Calculations on Li₆Mg [R3̄, rhombohedral] with r²SCAN+rVV10 yield a modulus of rigidity (G) of 5 GPa and a Young's modulus E of 13 GPa.
With DFT-r2SCAN, we obtain for Pd₂Cu₁₃ [P1̄, triclinic] a modulus of rigidity (G) of 52 GPa and a Young's modulus E of 141 GPa.
With r²SCAN+rVV10, we obtain for Nd₄AsS₃ [I4/mmm, tetragonal] a modulus of rigidity (G) of 48 GPa and a Young's modulus E of 123 GPa.
Calculations on YInS₂ [R3̄m, rhombohedral] with r²SCAN+rVV10 yield a modulus of rigidity (G) of 27 GPa and a Young's modulus E of 69 GPa.
With DFT-r2SCAN, we obtain for CaTiO₃ [R3̄, rhombohedral] a modulus of rigidity (G) of 66 GPa and a Young's modulus E of 173 GPa. As measured, CaTiO3 (Pnma) has a shear modulus of 105.5 GPa (polycrystal, pulse-echo ultrasonics).
With DFT (LDA), we obtain for HoHfGe [P4/nmm, tetragonal] a modulus of rigidity (G) of 48 GPa and a Young's modulus E of 123 GPa.
With DFT-r2SCAN, we obtain for NbSi [Pnma, orthorhombic] a modulus of rigidity (G) of 103 GPa and a Young's modulus E of 262 GPa.
Calculations on Sr₂₄Sb₇(BO₃)₈P [P3̄m1, trigonal] with DFT-r2SCAN yield a modulus of rigidity (G) of 39 GPa and a Young's modulus E of 95 GPa.
With DFT-r2SCAN, we obtain for YAu₃Zn₂ [Pnma, orthorhombic] a modulus of rigidity (G) of 28 GPa and a Young's modulus E of 76 GPa.
With DFT-r2SCAN, we obtain for Li₅Ni₉P₇ [P6̄, hexagonal] a modulus of rigidity (G) of 70 GPa and a Young's modulus E of 179 GPa.
With DFT-r2SCAN, we obtain for ZrTa₂C₃ [Immm, orthorhombic] a modulus of rigidity (G) of 215 GPa and a Young's modulus E of 522 GPa.
Calculations on ScGeTe₄ [Cmc2₁, orthorhombic] with r²SCAN+rVV10 yield a modulus of rigidity (G) of 15 GPa and a Young's modulus E of 38 GPa.
Calculations on SrRh₃Sb₂ [C2/m, monoclinic] with DFT-r2SCAN yield a modulus of rigidity (G) of 53 GPa and a Young's modulus E of 138 GPa.
Calculations on AgH₇C₅O₂ [P2₁/c, monoclinic] with r²SCAN+rVV10 yield a modulus of rigidity (G) of 8 GPa and a Young's modulus E of 20 GPa.
With DFT-r2SCAN, we obtain for SrCaYBiO₆ [P2₁, monoclinic] a modulus of rigidity (G) of 68 GPa and a Young's modulus E of 174 GPa.
With r²SCAN+rVV10, we obtain for CuMg₂InS₄ [I4̄2m, tetragonal] a modulus of rigidity (G) of 22 GPa and a Young's modulus E of 61 GPa.
Calculations on BaPbI4 [C2/m] with r²SCAN+rVV10 yield a modulus of rigidity (G) of 6 GPa and a Young's modulus E of 15 GPa.
Calculations on TmBiTe₃ [R3m, rhombohedral] with r²SCAN+U+rVV10 yield a modulus of rigidity (G) of 20 GPa and a Young's modulus E of 49 GPa.
Calculations on AgCu₈Hg₄Si₃Te₈Se₈ [C2, monoclinic] with r²SCAN+rVV10 yield a modulus of rigidity (G) of 17 GPa and a Young's modulus E of 48 GPa.
With DFT-r2SCAN, we obtain for BaGa₃Sn [I4mm, tetragonal] a modulus of rigidity (G) of 23 GPa and a Young's modulus E of 60 GPa.
With DFT-r2SCAN, we obtain for TaNi₆Al [P6₃/mmc, hexagonal] a modulus of rigidity (G) of 108 GPa and a Young's modulus E of 280 GPa.
Calculations on KSnAs [P6₃mc, hexagonal] with r²SCAN+rVV10 yield a modulus of rigidity (G) of 20 GPa and a Young's modulus E of 49 GPa.
Calculations on Hf₁₅HgC₈N₈ [P1, triclinic] with DFT-r2SCAN yield a modulus of rigidity (G) of 173 GPa and a Young's modulus E of 422 GPa.
With DFT-r2SCAN, we obtain for MnTe₇Se₈O₃₂ [P1, triclinic] a modulus of rigidity (G) of 26 GPa and a Young's modulus E of 62 GPa.